First-principles data

Calculations on Pb4GaTaO8 (Cmmm) (on the lattice of Ba4GaTaO8) with DFT (PBEsol) yield a calculated minimum vertical band gap of 1.887 eV. Calculations on AlGa3In2As6 (C222) (-1.5% biaxial strain in the (001) plane) with r2SCAN meta-GGA yield an energy relative to the unstrained structure of 3.838 meV/atom and an average of the two in-plane principal stresses (tension taken as positive) of -1.670 GPa. Calculations on Zn9Te2SeC9 (P-62m) with SCAN+rVV10 yield a DOS within ~0.4 eV of E_F of 0.305 states/eV per atom. Calculations on Ta3NaK2O9 (P-3m1) (-1.6% biaxial strain in the (0001) plane) with MACE-MPA-0 (machine-learned potential) yield a cell volume per atom of 13 Å^3/atom. Calculations on CsCl-type CoSi (Pm-3m) (-0.5% uniaxial strain along [111]) with PET-OMat-S (machine-learned potential) yield a cell volume per atom of 11 Å^3/atom. With HSE06 hybrid DFT, we obtain for Cd2ZnSSe2 (Cmc21) (+2.4% uniaxial strain along [100], other dimensions held) an average nearest-neighbor distance of 2.483 Å, a shortest Se–neighbor distance in the first coordination shell of 2.500 Å and a largest Se–ligand distance in the first coordination shell of 2.685 Å. With mTASK, we obtain for Al5GaInN7 (R3m) a hole effective mass (harmonic mean over directions) of 0.746 m_0. With r2SCAN+D3(BJ), we obtain for Ba3C (Cmme) a cell volume per atom of 40 Å^3/atom. Calculations on MgGa6Al (P4/mmm) (at 2.5 GPa) with HSEsol yield a calculated band gap E_g of 0.0 eV. With MACE-MPA-0 (machine-learned potential), we obtain for Ga3InN2As2 (Pm) a formation energy from the elements of -0.1 eV/atom. Calculations on ZnNiFeTi (F-43m) (on the lattice of TiFeNiAl) with PBEsol+SOC (remark: doubtful) yield a total magnetic moment per atom of 0.0 Bohr magnetons per atom. Calculations on IrCr (P4/mmm) with MACE-MPA-0 (machine-learned potential) yield a cell volume per atom of 13 Å^3/atom. Calculations on VSrAsO6 (P312) with DFT (PBEsol) yield a conduction-band effective mass of 0.95 m_0. Calculations on orthorhombic indium orthovanadate (at 15 GPa) with DSH yield a calculated band gap E_g of 4.7 eV. Calculations on Mo2NbSi3C6 (P3m1) with HSE06 hybrid DFT yield a DOS within ~0.4 eV of E_F of 0.267 states/eV per atom. Calculations on ordered PbGe0.75Sn0.25 (Cmm2) (+2% biaxial strain in the (100) plane) with r2SCAN meta-GGA yield a cell volume per atom of 34 Å^3/atom. With PBE0, we obtain for InGaAl2P2SbAs (Cm) (-2% biaxial strain in the (010) plane) a calculated band gap E_g of 1.4 eV. Calculations on C7H9N (C2/c) (at 3 GPa) with HSE06+D3 (remark: without LO-TO splitting) yield a top zone-centre optical mode of 3207 1/cm. Calculations on PbHg2SeTe2 (I4/mmm) with SCAN yield a DOS within ~0.2 eV of E_F of 0.420 states/eV per atom. With DFT-LDA, we obtain for C11H24Cl6In2Te2 (P-1) a conduction-band effective mass of 1.53 m_0. With PBE0, we obtain for Mg2FeH6 (Fm-3m) a calculated band gap E_g of 4.7 eV. With PBEsol+D3(BJ), we obtain for C4H8N12O6 (P21/c) a conduction-band effective mass of 3.41 m_0. Calculations on TiLa3Sb5 (P63/mcm) (-3% uniaxial strain along [11-20], other dimensions held) with r2SCAN meta-GGA yield an average nearest-neighbor distance of 3.017 Å, a shortest Sb–neighbor distance in the first coordination shell of 2.822 Å and a largest Sb–ligand distance in the first coordination shell of 3.551 Å. As measured, SnIr (P63/mmc) has a volume of 19.05 Å³/atom (diffraction). Calculations on NiAs-type SnIr with OFR2 yield a cell volume per atom of 19 Å^3/atom. Measurements on Ni3Al (Pm-3m) find a shear modulus of 77.3 GPa (L1_2), a Young's modulus of 203.1 GPa (L1_2) and a C11 of 230 GPa. With DFT (PBEsol), we obtain for L12 trinickel aluminide a DOS within ~0.2 eV of E_F of 0.917 states/eV per atom, a mean Fermi velocity ⟨v_F⟩ of 2.367 10⁵ m/s, a spin polarisation of the electronic states near the Fermi level of -37.31 %, a Hill-averaged shear modulus G_H of 93.73 GPa, a VRH-averaged elastic modulus E of 243.5 GPa and a C11 of 267.5 GPa. Calculations on tetragonal calcium titanium trioxide (+0.75% uniaxial strain along [110]) with SOGGA11 (remark: doubtful) yield a hole effective mass (harmonic mean over directions) of 1.950 m_0. With HSE06 hybrid DFT, we obtain for plutonium monosilicide (Pm-3m) (remark: doubtful; without LO-TO splitting) a top zone-centre optical mode of 209 1/cm. With PET-OMat-S (machine-learned potential), we obtain for Al2Pt2TaGe (I4/mmm) a cell volume per atom of 16 Å^3/atom. With DFT (PBEsol), we obtain for Pu2SOBr2 (P-4m2) a cell volume per atom of 23 Å^3/atom. With HSE06 hybrid DFT, we obtain for IrLiRbCl6 (P-31c) a highest spin moment of any atom of 0.712 μ_B. As measured, YSb (NaCl type, Fm-3m) has a formation enthalpy of -53 kcal/mol. With HSE06 hybrid DFT, we obtain for B2 yttrium monoantimonide (remark: doubtful: it includes the strain energy of another functional's geometry) a formation energy from the elements of -1.0 eV/atom. With HSE06 hybrid DFT, we obtain for CsRbK2Ca4Bi4 (I4mm) a calculated band gap E_g of 1.4 eV.